According to DFT-PBEsol, Cu2InGaO4 (R-3m) (2 + 2 superlattice) has an atomic volume of 12.3 Å^3/atom.

According to rVV10, UAs2O6 (C2/m, No. 12) has an atomic volume of 14.2 Å^3/atom.

At the AM05 level, cubic CaZrO3 (Pm-3m) shows an atomic volume of 13.9 Å^3/atom. Experiment gives it a volume of 12.99 Å³/atom (diffraction).

At the rev-vdW-DF2 level, GeSeS (P-4m2, No. 115) ((2,2) superlattice) shows an atomic volume of 23.9 Å^3/atom.

At the DFT-r2SCAN level, HfZrTiRuN4 (Pm, No. 6) ((2,2) superlattice) shows an atomic volume of 10.7 Å^3/atom.

According to DFT-PBEsol, CoRhIn4 (Pmmm, No. 47) ((2,2) superlattice) has an atomic volume of 19.9 Å^3/atom.

At the DFT-r2SCAN level, VWO4 (P2_1/m, No. 11) ((4,4) superlattice) shows an atomic volume of 11.3 Å^3/atom.

According to DFT-HSE06, AgAuIn2 (P2_1/c, No. 14) ((2,2) superlattice) has an atomic volume of 21.2 Å^3/atom.

According to DFT-PBEsol, SnGeSi6 (I-4, No. 82) ((1,1) superlattice) has an atomic volume of 21.9 Å^3/atom.

According to DFT-r2SCAN, MgZnSe2 (P-42_1m, No. 113) ((2,2) superlattice) has an atomic volume of 25.6 Å^3/atom.

According to PET-MAD-S 1.6 (machine-learned potential), CaAu2Sn2 (C2/m, No. 12) has an atomic volume of 24.5 Å^3/atom.

According to GFN1-xTB (tight binding), Nb4Se3S3 (P-1) (2 + 2 superlattice) has an atomic volume of 17.6 Å^3/atom.

At the DFT-r2SCAN level, CsRb3Pt2Bi2Sb2 (Cm) (2 + 2 superlattice) (remark: doubtful: the k-mesh, or the interpolation on it, may be too coarse) shows an atomic volume of 37.6 Å^3/atom.

According to DFT-r2SCAN, PdPtNi6 (P-6m2, No. 187) ((1,1) superlattice) has an atomic volume of 11.9 Å^3/atom.

According to r²SCAN+rVV10, ZrNiCuAl (P-3m1) has an atomic volume of 14.8 Å^3/atom.

At the OFR2 level, Zr3AlB (Pm-3m) shows an atomic volume of 19.3 Å^3/atom.

According to MACE-MPA-0 (machine-learned potential), Zr4Ni (I4/m, No. 87) has an atomic volume of 20.5 Å^3/atom.

According to SevenNet-l3i5 (machine-learned potential), Cs2RuI6 (Fm-3m, No. 225) has an atomic volume of 45.0 Å^3/atom.

According to SevenNet-l3i5 (machine-learned potential), MgSc2O (R-3m, No. 166) has an atomic volume of 17.3 Å^3/atom.

According to PET-OMat-S (machine-learned potential), NaCdInS3 (Cm, No. 8) has an atomic volume of 27.2 Å^3/atom.

At the PET-MAD-S 1.6 (machine-learned potential) level, Ti2MgZnGa2 (P-3m1, No. 164) ((2,2) superlattice) shows an atomic volume of 16.1 Å^3/atom.

At the MS0 level, LaIrAs (I4_1md, No. 109) shows an atomic volume of 21.8 Å^3/atom.

According to PET-OMat-S (machine-learned potential), Mg3Cd3S2Te4 (Cm) has an atomic volume of 31.2 Å^3/atom.

According to DFT-PBEsol, NiSnBi2 (P3m1, No. 156) has an atomic volume of 30.2 Å^3/atom.

According to MACE-MPA-0 (machine-learned potential), GdTi2Ir2 (I4/mmm, No. 139) has an atomic volume of 19.7 Å^3/atom.

At the DFT-PBEsol level, Ba2La4FeCo (R3m) (1 + 1 superlattice) shows an atomic volume of 34.0 Å^3/atom.

According to rev-vdW-DF2, VSe2 (R3m) has an atomic volume of 19.6 Å^3/atom.

At the DFT-PBEsol level, Ba2ZrTiO6 (P4mm, No. 99) ((2,2) superlattice) shows an atomic volume of 13.6 Å^3/atom.

At the HSE06+D3 level, YLuTa2S8 (P2/m, No. 10) ((1,1) superlattice) shows an atomic volume of 23.2 Å^3/atom.

At the DFT-HSE06 level, SrPtSnSiGe (P4mm, No. 99) ((2,2) superlattice) shows an atomic volume of 21.5 Å^3/atom.

According to PET-MAD-S 1.6 (machine-learned potential), TlInSb4 (P6/mmm, No. 191) ((2,2) superlattice) has an atomic volume of 28.1 Å^3/atom.

According to DFT-PBEsol, ScInO3 (R3c) has an atomic volume of 12.1 Å^3/atom.